First-principles data

HSE gives tetragonal ordered HoOBr0.6Cl0.4 (P4/n) (remark: 4f levels left out) a computed direct gap E_g^dir of 5.91 eV.
r2SCAN+U predicts that monoclinic Cl4F2NbV (C2/m) has a magnetic moment of 0.0 Bohr magnetons per atom.
HSE gives hexagonal AuCs6SbTe (P-6) a computed direct gap E_g^dir of 1.03 eV.
r2SCAN+rVV10 predicts that trigonal lithium iodide (LiI) (P-3m1) has a magnetic moment of 0.0 Bohr magnetons per atom.
r2SCAN+rVV10 gives trigonal thallium chromium telluride (TlCrTe2) (P-3m1) (remark: the magnetic order is undecided) a magnetic moment of 0.0 Bohr magnetons per atom.
the learned potential PET-OMATPES, at its own relaxed structure and not DFT's gives orthorhombic gadolinium thallium germanide (GdTl8Ge) (Cmcm) a MLIP-relaxed volume of 28.77 Å³ per atom, a formation energy from a machine learning potential at its own optimized geometries of -0.164 eV per atom and a machine-learned force field energy above the hull of competing phases at MLFF-optimised geometries of 22 meV per atom.
G0W0 with spin-orbit coupling gives monoclinic F4IKO (P2_1/m) a computed E_gap of 8.8 eV.
r2SCAN+rVV10 gives triclinic Br2Cl13Fe4 (P-1) an E_form of -0.9 eV per atom.
r2SCAN+rVV10 predicts that tetragonal gadolinium nickel antimonide (Gd2NiSb4) (P-4m2) has an E_form of -0.8 eV per atom.
r²SCAN predicts that hexagonal lithium cobalt silicide (Li2CoSi3) (P6_3/mmc) has a volume of 13 Å³ per atom.
HSE gives rhombohedral ClIPd (R-3) a computed direct gap E_g^dir of 1.72 eV.
r²SCAN predicts that monoclinic C2FeKN2 (C2/m) has an E_form of 0.1 eV per atom.
r²SCAN gives hexagonal calcium manganese nickel arsenide (Ca2Mn2NiAs3) (P6_3/mmc) a volume of 20 Å³ per atom.
r²SCAN predicts that tetragonal sodium calcium zirconium fluoride (NaCa2ZrF8) (P4/mmm) has an E_form of -3.9 eV per atom.
HSE predicts that Cs5TaS4Cl2 (Pmmn) has a volume of 41 Å³ per atom.
r²SCAN predicts that BeIn2S4 (I-4) has a m*_e along the lightest axis of 0.26 mₑ, a maximum directional electron effective mass of 0.37 mₑ, a m*_DOS,e of 0.28 mₑ, a vertical energy gap from the conduction band edge to the next band up of 1.09 eV, a minimum CB to CB+1 separation ΔE_min around the CBM of 1.04 eV and a smallest principal effective mass of holes of 0.79 mₑ.
a study of an altermagnet's splitting in HSE06 (with r2SCAN's k-mesh correction) predicts that orthorhombic calcium lutetium ruthenium oxide (Ca2LuRuO6) (Pna2_1) (remark: from a coarse k-mesh) has an average altermagnetic spin splitting (HSE06) of 0.012 eV.
r2SCAN+rVV10 predicts that Cs2NaWCl6 (Fm-3m) has a mass density of 4.13 g/cm³, an E_hull (compound itself excluded from the hull) of 27 meV per atom and an atomisation energy per atom of 3.73 eV per atom.
r²SCAN gives MnBe4Al (F-43m) an E_form of -0.2 eV per atom.
r2SCAN+U gives orthorhombic sodium iron oxide (NaFeO2) (Cmc2_1) a magnetic moment of 0.0 Bohr magnetons per atom. In the lab, NaFeO2 (R-3m) shows a saturation moment per atom of 1.25 μB (in a saturating field, pulsed-field magnetization to 25 T).
r2SCAN+rVV10 predicts that triclinic ordered ZrI0.5Br0.5Cl (P-1) has a mass density of 4.96 g/cm³, an E_hull (compound itself excluded from the hull) of 60 meV per atom and an atomisation energy per atom of 4.52 eV per atom.
r2SCAN+rVV10 gives monoclinic yttrium bromide (YBr) (C2/m) an E_form of -1.4 eV per atom.
r²SCAN predicts that hexagonal intermetallic PaPtZn (P6_3/mmc) has an E_form of -0.8 eV per atom.
vdW-DF-cx gives zavaritskite (BiFO) an E_form of -1.9 eV per atom.
r²SCAN predicts that NaAgF4 (C2/m) has an E_form of -1.9 eV per atom.
LAK predicts that NaSrP (P63/mmc) has a computed E_gap of 1.5 eV.
r2SCAN+D4 gives monoclinic AgAuPS3 (C2) a mass density of 5.47 g/cm³.
HSEsol gives Tl2BaCu2Se5 (P2221) an E_form of -0.7 eV per atom.
r²SCAN predicts that trigonal barium calcium phosphide (BaCa2P2) (P-3m1) has an E_form of -1.4 eV per atom.
RPBE predicts that rhombohedral K4NbO12Sb3 (R-3m) (compare: mixture) has an electronic band gap from the Hammer–Hansen–Nørskov (RPBE) functional of 1.88 eV.
r²SCAN predicts that cubic intermetallic Fe3Zn (Fm-3m) has a volume of 12 Å³ per atom.
GGA-PBE predicts that cubic erbium iridium boride (Er2Ir6B) (Fm-3m) has a volume of 15 Å³ per atom.